DFT results

As measured, AlYO3 (P63/mmc) has a volume of 12.34 Å³/atom (diffraction). PBE predicts that AlYO3 (P3m1) has a mean atomic volume of 12.6 Å3/atom. PBEsol gives TaWMoN3 (R3) (+4.5% (0001) biaxial strain) a mean atomic volume of 10.9 Å3/atom.